First-principles data

Q: What does PBE give for substitutional Fe on the Al site (Fe_Al) (next to 8 Ni and 4 Pt) in Pt₃Ni₃Al₂ [Pmmm] (under +2.4% of biaxial strain in the (001) plane, 25% Fe)?
A: The unit cell dimension a is 3.729 Å, the lattice parameter b is 3.930 Å, the unit-cell edge length c is 7.369 Å, the doped-site bond distance d_avg, averaged over the 12 nearest neighbours is 2.626 Å and the volumetric strain based on volume per atom is -0.110 %.

Q: What does r2SCAN give for substitutional P on the S site (P_S) (next to 4 Zn) in HgZn₃S₂Se₂ [Pmm2] (1 in 8)?
A: The unit cell dimension a is 3.961 Å, the lattice parameter b is 3.993 Å, the unit-cell edge length c is 11.45 Å, the doped-site bond distance d_avg, averaged over the 4 nearest neighbours is 2.312 Å and the volumetric strain based on volume per atom is 0.033 %.

Task: estimate the r2SCAN result for substitutional Al on the Sn site (Al_Sn) (site 1 of 2) in HfSn₃O₈ [Cmmm] (1 in 6).
Answer: unit cell dimension a 6.714 Å, lattice parameter b 6.715 Å, unit-cell edge length c 6.331 Å, doped-site bond distance d_avg, averaged over the 6 nearest neighbours 1.946 Å and volumetric strain based on volume per atom -2.781 %

Task: estimate the PBE result for InAl₃As₄ [R3m].
Answer: unit cell dimension a 4.131 Å and unit-cell edge length c 40.54 Å

Q: What does LDA give for substitutional Sb on the As site (Sb_As) (site 2 of 3) in Ga₄AlP₂As₃ [Cm] (1 in 9)?
A: The unit cell dimension a is 6.816 Å, the lattice parameter b is 3.937 Å, the unit-cell edge length c is 16.20 Å, the doped-site bond distance d_avg, averaged over the 4 nearest neighbours is 2.554 Å and the volumetric strain based on volume per atom is 1.667 %.

Q: What does PBE+D3(BJ) give for Ga substituting for Sn (next to 6 S) in Sn3S4Se2 [P-3m1] (1 in 12)?
A: The unit cell dimension a is 3.726 Å, the unit-cell edge length c is 17.15 Å, the doped-site bond distance d_avg, averaged over the 6 nearest neighbours is 2.518 Å and the volumetric strain based on volume per atom is -3.273 %.

Q: What does PBE give for substitutional S on the P site (S_P) in InGaPAs [R3m] (1 in 7)?
A: The unit cell dimension a is 4.154 Å, the unit-cell edge length c is 20.39 Å, the doped-site bond distance d_avg, averaged over the 4 nearest neighbours is 2.605 Å and the volumetric strain based on volume per atom is 1.246 %.

Q: What does PBEsol give for CdHgSTe [P3m1]?
A: The unit cell dimension a is 4.371 Å, the unit-cell edge length c is 7.176 Å, the ρ is 6.610 g cm⁻³, the mean distance to the closest neighbouring atom is 2.605 Å and the mean bond length at the Te site for 4-fold coordination is 2.774 Å.

Task: estimate the PBEsol result for NbMnC [Pnc2].
Answer: unit cell dimension a 5.100 Å, lattice parameter b 4.613 Å and unit-cell edge length c 5.921 Å

Q: What does PBEsol give for substitutional Te on the Br site (Te_Br) in Cs₂IBr [I4/mmm] (under -0.8% of biaxial strain in the (001) plane, 1 in 8)?
A: The unit cell dimension a is 6.165 Å, the unit-cell edge length c is 8.920 Å, the doped-site bond distance d_avg, averaged over the 8 nearest neighbours is 3.866 Å and the volumetric strain based on volume per atom is 1.023 %.

Task: estimate the PBEsol result for WMo₅ [P2/m].
Answer: unit cell dimension a 2.717 Å, lattice parameter b 4.437 Å, unit-cell edge length c 7.675 Å, ρ 11.91 g cm⁻³, mean distance to the closest neighbouring atom 2.711 Å and lattice parameter β (conventional cell) 90.08 deg

Q: What does PBEsol give for a (100)-oriented film of InGaO₃ (about 13 Å thick (on the ordered crystal's own axes))?
A: The unit cell dimension a is 3.230 Å, the lattice parameter b is 6.015 Å, the mean distance to the closest neighbouring atom is 1.907 Å and the vertical distance between the top and bottom atoms is 10.62 Å.

Task: estimate the r2SCAN result for gallium antimonide [P3m1].
Answer: unit cell dimension a 4.323 Å and unit-cell edge length c 7.131 Å

Measurements on Bi2Se2Te (R-3m) find a = 4.183, c = 29.137 Å (tetradymite-type) and a density of 7.94 g/cm³ (skippenite, calculated from X-ray cell).
Task: estimate the r2SCAN+D3(BJ) result for skippenite (Bi₂Se₂Te) [R-3m].
Answer: unit cell dimension a 4.235 Å, unit-cell edge length c 29.78 Å, ρ 7.575 g cm⁻³, mean distance to the closest neighbouring atom 2.941 Å and avg. interlayer spacing 9.927 Å

Task: estimate the PBEsol result for C substituting for B in LaB6 [Pm-3m] (1 in 24).
Answer: unit cell dimension a 4.115 Å, doped-site bond distance d_avg, averaged over the 5 nearest neighbours 1.676 Å and volumetric strain based on volume per atom -1.222 %

Q: What does PBE give for TaNbAsP [Imm2]?
A: The unit cell dimension a is 3.375 Å, the lattice parameter b is 3.432 Å, the unit-cell edge length c is 11.58 Å, the ρ is 9.399 g cm⁻³, the mean distance to the closest neighbouring atom is 2.562 Å and the minimum interatomic distance is 2.534 Å.

As measured, LaMnSi2 (Cmcm) has a = 4.191, b = 17.68, c = 4.073 Å (293 K, diffraction, on the paper's own axes).
Q: What does PBEsol give for LaMnSi₂ [Cmcm]?
A: The unit cell dimension a is 4.107 Å, the lattice parameter b is 17.52 Å, the unit-cell edge length c is 3.992 Å, the ρ is 5.782 g cm⁻³, the mean distance to the closest neighbouring atom is 2.538 Å and the minimum interatomic distance is 2.342 Å.

Task: estimate the PBEsol result for In₃Al₂P₃As₂ [R3m].
Answer: unit cell dimension a 4.092 Å and unit-cell edge length c 50.31 Å

Q: What does rev-vdW-DF2 give for GeSb₂Se₂Te₂ [R3m]?
A: The unit cell dimension a is 4.151 Å and the unit-cell edge length c is 40.05 Å.

Task: estimate the PBEsol result for a (11-20)-oriented film of calcium disilicide (about 12 Å thick).
Answer: unit cell dimension a 4.833 Å, lattice parameter b 6.702 Å, mean distance to the closest neighbouring atom 2.603 Å and vertical distance between the top and bottom atoms 10.13 Å

Q: What does r2SCAN give for substitutional Hf on the Ta site (Hf_Ta) in Li₂TaNbO₆ [R3] (1 in 4)?
A: The unit cell dimension a is 5.148 Å, the unit-cell edge length c is 13.93 Å, the doped-site bond distance d_avg, averaged over the 6 nearest neighbours is 2.071 Å and the volumetric strain based on volume per atom is 1.101 %.

Q: What does PBEsol give for HZO [Pc]?
A: The unit cell dimension a is 5.113 Å, the lattice parameter b is 5.193 Å and the unit-cell edge length c is 5.279 Å.

Task: estimate the PBE result for HfZrN₂ [I4₁/amd].
Answer: unit cell dimension a 4.567 Å and unit-cell edge length c 9.129 Å

Task: estimate the PBEsol result for substitutional Mg on the Al site (Mg_Al) (next to 1 As and 3 P) in Ga₃Al₃P₂As₄ [P3m1] (1 in 9).
Answer: unit cell dimension a 3.951 Å, unit-cell edge length c 19.63 Å, doped-site bond distance d_avg, averaged over the 4 nearest neighbours 2.528 Å and volumetric strain based on volume per atom 0.830 %

In experiments on ThNi (Pnma), a = 14.15, b = 4.31, c = 5.73 Å (diffraction, on the paper's own axes).
Q: What does r2SCAN give for ThNi [Pnma]?
A: The unit cell dimension a is 14.15 Å, the lattice parameter b is 4.234 Å, the unit-cell edge length c is 5.754 Å, the ρ is 11.20 g cm⁻³, the mean distance to the closest neighbouring atom is 2.817 Å and the minimum interatomic distance is 2.760 Å.

When GeSb2Te4 (stable, layered, R-3m) is measured, the density is 6.467 g/cm³ (calculated from lattice parameters).
Task: estimate the rev-vdW-DF2 result for GeSb2Te4 [R3m].
Answer: unit cell dimension a 4.282 Å, unit-cell edge length c 41.23 Å, ρ 6.288 g cm⁻³, mean distance to the closest neighbouring atom 2.993 Å and avg. interlayer spacing 13.74 Å

Measurements on AgCd (Pm-3m) find a = 3.34 Å (CsCl type (B2)).
Task: estimate the PBEsol result for AgCd [Pm-3m].
Answer: unit cell dimension a 3.313 Å, ρ 10.06 g cm⁻³, mean distance to the closest neighbouring atom 2.869 Å and minimum interatomic distance 2.869 Å

Task: estimate the PBEsol result for substitutional Cd on the Mn site (Cd_Mn) in monoclinic CuMnO₂ (1 in 9) (remark: not the ground state).
Answer: unit cell dimension a 5.500 Å, lattice parameter b 2.949 Å, unit-cell edge length c 5.849 Å, doped-site bond distance d_avg, averaged over the 4 nearest neighbours 2.215 Å and volumetric strain based on volume per atom 1.395 %

Task: estimate the PBE result for Ga2PAs [P3m1].
Answer: unit cell dimension a 3.964 Å, unit-cell edge length c 6.535 Å, ρ 4.582 g cm⁻³, mean distance to the closest neighbouring atom 2.414 Å and mean bond length at the Ga site for 4-fold coordination 2.436 Å

Q: What does PBE give for substitutional In on the Ge site (In_Ge) (next to 2 Ge and 8 Mo) in Mo₅Ge₃ [I4/mcm] (8.33% In)?
A: The unit cell dimension a is 9.948 Å, the unit-cell edge length c is 5.018 Å, the doped-site bond distance d_avg, averaged over the 10 nearest neighbours is 2.753 Å and the volumetric strain based on volume per atom is 1.622 %.

Q: What does PBEsol give for substitutional Ru on the Nb site (Ru_Nb) in NbV₃O₈ [C2/m] (1 in 4)?
A: The unit cell dimension a is 9.200 Å, the lattice parameter b is 5.703 Å, the unit-cell edge length c is 4.608 Å, the doped-site bond distance d_avg, averaged over the 6 nearest neighbours is 1.995 Å and the volumetric strain based on volume per atom is -1.139 %.

Q: What does PBE give for substitutional W on the Mo site (W_Mo) in tetragonal molybdenum digermanide (1 in 9)?
A: The unit cell dimension a is 3.335 Å, the unit-cell edge length c is 8.285 Å, the doped-site bond distance d_avg, averaged over the 10 nearest neighbours is 2.733 Å and the volumetric strain based on volume per atom is 0.057 %.